Formula  Space group  System  Method  Remark  Result  lab value
CaTaAs2  R-3m, no. 166  Ba-for-Ca substitution (Ba_Ca), site fraction 1/7  r²SCAN  -  density of electronic states g(E) within roughly 0.4 eV on either side of the Fermi level 0.416 states/eV per atom  -
SrPtGa3  I4mm, no. 107  Ag-for-Pt substitution (Ag_Pt), site fraction 1/5  GGA-PBEsol  -  density of electronic states g(E) within roughly 0.4 eV on either side of the Fermi level 0.415 states/eV per atom  -
Cu2GeSeTe2  Cmc21, no. 36  -  GGA-PBEsol  doubtful: it relaxed to a cell whose proportions differ from the given one's by over 8%  density of electronic states g(E) within roughly 0.4 eV on either side of the Fermi level 0.314 states/eV per atom  -
TaWGe  P31m, no. 157  Mo-for-Ta substitution (Mo_Ta), site fraction 1/9  DFT-LDA  -  density of electronic states g(E) within roughly 0.4 eV on either side of the Fermi level 0.404 states/eV per atom  -
Ca2MoAgO6  C2/m, no. 12  -  r²SCAN  -  density of electronic states g(E) within roughly 0.4 eV on either side of the Fermi level 0.235 states/eV per atom  -
VNi2Ga  P63/mmc, no. 194  -  BEEF-vdW  -  density of electronic states g(E) within roughly 0.4 eV on either side of the Fermi level 0.819 states/eV per atom  -
Co3IrAl2Ga2  Pmmm, no. 47  -  HSE  doubtful: the cells may be in different spin or electronic states, so their differences needn't come from the stated change  density of electronic states g(E) within roughly 0.4 eV on either side of the Fermi level 0.276 states/eV per atom  -
FeSi  Pm-3m, no. 221  Ag-for-Fe substitution (Ag_Fe), 3.7% Ag-doped  HISS  doubtful  density of electronic states g(E) within roughly 0.4 eV on either side of the Fermi level 0.096 states/eV per atom  -
Ti3Pd4  R-3, no. 148  Cu-for-Pd substitution (Cu_Pd) (8-fold site), site fraction 1/16  DFT-LDA  -  density of electronic states g(E) within roughly 0.4 eV on either side of the Fermi level 1.103 states/eV per atom  -
orthorhombic RuB2  -  -  GGA-PBEsol  -  density of electronic states g(E) within roughly 0.4 eV on either side of the Fermi level 0.256 states/eV per atom; G_VRH 176.2 GPa; polycrystalline Young's modulus (Hill) 443.1 GPa; ν (Hill average) 0.257; aggregate compressional wave velocity VP 8.377 km/s; polycrystalline transverse sound velocity 4.789 km/s  Young's modulus = 366 GPa (polycrystal, nanoindentation)
LaIr6Sn4  P-6m2, no. 187  neutral Sn vacancy (V_Sn) (6-fold site), 33 atoms per supercell  GGA-PBEsol  -  density of electronic states g(E) within roughly 0.4 eV on either side of the Fermi level 0.576 states/eV per atom  -
ZrPt2Se4Te2  P3m1  neutral Se-on-Te antisite (next to 3 Pt), 36-atom cell  r²SCAN+D3(BJ)+SOC  -  density of electronic states g(E) within roughly 0.4 eV on either side of the Fermi level 0.208 states/eV per atom  -
orthorhombic YPdAl  -  neutral native Al interstitial (Al_i), 24 atoms per supercell  AM05  -  density of electronic states g(E) within roughly 0.4 eV on either side of the Fermi level 0.564 states/eV per atom  -
V6PtGa  Pm-3, no. 200  -  mBEEF  -  density of electronic states g(E) within roughly 0.4 eV on either side of the Fermi level 1.131 states/eV per atom  -
Y8SiAs4S3  R-3m  -  GGA-PBEsol  -  density of electronic states g(E) within roughly 0.4 eV on either side of the Fermi level 0.242 states/eV per atom  -
LaZrCo10  Pmmm, no. 47  -  GGA-PBEsol  -  density of electronic states g(E) within roughly 0.4 eV on either side of the Fermi level 1.419 states/eV per atom; DOS spin polarization near EF -61.80 %; maximum local spin moment 1.478 μ_B  -
CoRu3GeSi3  R3  -  GGA-PBEsol  -  density of electronic states g(E) within roughly 0.4 eV on either side of the Fermi level 0.589 states/eV per atom; DOS spin polarization near EF 3.75 %; maximum local spin moment 0.434 μ_B  -
AlB2  P6/mmm, no. 191  Ge-for-Al substitution (Ge_Al), site fraction 1/8  r²SCAN  -  density of electronic states g(E) within roughly 0.4 eV on either side of the Fermi level 0.118 states/eV per atom  -
CoSn2  I4/mcm  Pt substituting for Co, 1 in 8  HSE  -  density of electronic states g(E) within roughly 0.4 eV on either side of the Fermi level 0.326 states/eV per atom  -
AgCu4In  F-43m, no. 216  neutral In-on-Cu antisite defect (In_Cu), 24 atoms per supercell  r²SCAN  -  density of electronic states g(E) within roughly 0.4 eV on either side of the Fermi level 0.330 states/eV per atom  -
Ta4TiC5  R-3m  V substituting for Ta (site 2 of 2), 1 in 16  r²SCAN+SOC  -  density of electronic states g(E) within roughly 0.4 eV on either side of the Fermi level 0.313 states/eV per atom  -
PdPtNi2GeTi  P4mm  -  HSE  doubtful: the average over energy may be far from the value at the Fermi level itself, and can even change the other way  density of electronic states g(E) within roughly 0.4 eV on either side of the Fermi level 0.289 states/eV per atom  -
CoPdP  P4/nmm, no. 129  Mn-for-Co substitution (Mn_Co), site fraction 1/8  AM05  -  density of electronic states g(E) within roughly 0.4 eV on either side of the Fermi level 0.404 states/eV per atom  -
4Hb-TaS2  P63/mmc, no. 194  Al-for-Ta substitution (Al_Ta) (site 1 of 2), site fraction 1/12  rVV10  -  density of electronic states g(E) within roughly 0.4 eV on either side of the Fermi level 0.512 states/eV per atom  -